We ran PET-MAD-S 1.6 (machine-learned potential) on wurtzite ZnO in P63mc (+1% uniaxial strain along [11-20]) and found that its E(ε) − E(0) is 0.369 meV atom⁻¹ and its uniaxial normal stress (compression negative) is 1.077 GPa.

We ran DFT-PBE on BeZnO2 in P3m1 (+1.5% biaxial strain in the (0001) plane) and found that its (0001) out-of-plane strain is -0.779 %.

We ran DFT (LDA) on C in Fd-3m and found that its average volume per atom is 5.5 A^3/atom. Measurements on it find a volume of 5.67 Å³/atom (313 K, diffraction).

When TaAl in P4/mmm is calculated with DFT-PBE, the electronic DOS in a window of about ±0.2 eV centered on the Fermi energy is 0.379 states/eV per atom, the Fermi velocity averaged over the Fermi surface is 5.663 10⁵ m/s, the C11 is 345.7 GPa, the C12 is 35.44 GPa, the C13 is 110.2 GPa and the C33 is 221.2 GPa.

When NbHfSe4 in P-4m2 is calculated with DFT-PBEsol, the electronic DOS in a window of about ±0.2 eV centered on the Fermi energy is 0.832 states/eV per atom.

When BiLi6AsO8 in P2 is calculated with DFT-PBEsol, the ΔH_f is -1.76 eV atom⁻¹.

We ran DFT-r2SCAN on WS3 in Pm-3m and found that its crystallographic density D_x is 4.591 g/cm^3, its nearest-neighbor distance averaged over all atoms is 2.331 Å, its cell parameter a is 4.661 Å and its S-site bond length averaged over the 2 nearest neighbours is 2.331 Å.

We ran LAK on Hg2SSe in P3m1 (-3.6% biaxial strain in the (0001) plane, other dimensions held) and found that its E(ε) − E(0) is 27.89 meV atom⁻¹ and its average in-plane stress (tensile positive) is -4.411 GPa.